crystal; space group; case; method; remark; theoretical band gap [eV]; measured
CaCd2AsSb; P3m1; on the lattice of CaMg2AsSb; DFT (PBEsol); doubtful: the gap is so narrow that the bands may be crossed or inverted; 0.05; -
MgCd2Hg2Te5; I-4m2; -; DFT-LDA; doubtful: the gap is so narrow that the bands may be crossed or inverted; 0.10; -
cubic TiTaMo₄; F4̄3m, cubic; -; r2SCAN meta-GGA; -; 0.00; -
rhombohedral Au₂CuSn₄; R3̄m, rhombohedral; -; HISS; -; 0.00; -
monoclinic C₆H₁₀S₂; P2₁/c, monoclinic; +1.5% biaxial strain parallel to (001), zero out-of-plane strain; HISS; -; 5.39; -
phenanthrene (C₁₄H₁₀); -; 3 GPa; HSE06+D3(BJ); -; 3.36; -
BaCr2O5; Pmmn; +3% uniaxial strain along [001]; PBEsol+DMFT; -; 0.53; -
Hf3Rh; Pm-3n; -; HSE06 hybrid DFT; -; 0.00; -
monoclinic ordered La₄AlSbSe₀.₅S₁.₅; C2/m, monoclinic; -; HISS; -; 0.00; -
rhombohedral In₂Ga₃Al₂P₇; R3m, rhombohedral; +1.5% uniaxial strain parallel to [11̄00]; HSE06 hybrid DFT; -; 1.81; -
HfVO4; C2/m; +1.6% biaxial strain in the (001) plane; HSE06 hybrid DFT; -; 3.13; -
monoclinic C₆Cl₄O₂; P2₁/c, monoclinic; biaxial ε∥ = -0.75%, (001) plane; DSH; -; 4.32; -
ε-InSe; P6̄m2, hexagonal; ε = +3.6% along [112̄0], all other strain components zero; evGW0@r²SCAN; -; 1.13; unstrained InSe (P-6m2): band gap = 1.31 eV (4 K, near-band-edge photoluminescence peak)
rhombohedral Zr₂Mn₃Al; R3̄m, rhombohedral; 5 GPa; BLYP; -; 0.00; -
C10H10F4N2Pt; C2/m; -; evGW0@r²SCAN; -; 3.23; -
monoclinic CuTi₂Te₄; C2/m, monoclinic; -; WC; -; 0.00; -